First-principles data

According to MS2, rutile HfO$_2$ has a theoretical smallest direct gap of 4.167 eV. Measurements on HfO2 (monoclinic, P21/c) find a smallest direct gap of 5.61 eV (powder, 300 K, diffuse reflectance).
According to PBE+D3, CdHgI$_4$ in P$\bar{4}$m2 ((001) biaxial strain, ε = -0.75%) has a minimum optical phonon frequency ω$_{min}$ at the Γ point (imaginary modes negative) of 15.98 1/cm.
According to SevenNet-l3i5 (machine-learned potential), InGaS$_2$ in P4/mmm has a Voigt–Reuss–Hill shear modulus of 22.37 GPa, an E$_{Hill}$ of 59.49 GPa, an elastic modulus C$_{11}$ of 83.52 GPa, an elastic modulus C$_{12}$ of 50.89 GPa, an elastic modulus C$_{13}$ of 36.44 GPa and an elastic modulus C$_{33}$ of 110.8 GPa.
According to PBEsol, HfWTi$_2$O$_8$ in Pmmm has a ΔE$_f$ of -2.9 eV atom⁻¹.
According to rev-vdW-DF2, FeNbTe4 in Pm (+1.5% biaxial strain in the (001) plane) has a cell volume per atom of 25 Å^3/atom.
At the PBEsol level, a sheet of Sn$_2$WCrS$_8$ (remark: doubtful) shows a vacuum work function of 3.8 eV.
At the MACE-MPA-0 (machine-learned potential) level, Al$_3$GaSb$_2$As$_2$ in Fmm2 ((001) biaxial strain, ε = -0.8%) shows an E(ε) − E(0) of 0.795 meV per atom and a ⟨σ$_∥$⟩ (tension positive) of -0.601 GPa.
At the GFN1-xTB (tight binding) level, GaB$_3$As$_4$ in Imm2 (under an applied pressure of 3 GPa) (remark: doubtful: it relaxed to a cell whose proportions differ from the given one's by over 8%) shows a cell volume per atom of 17 Å^3/atom.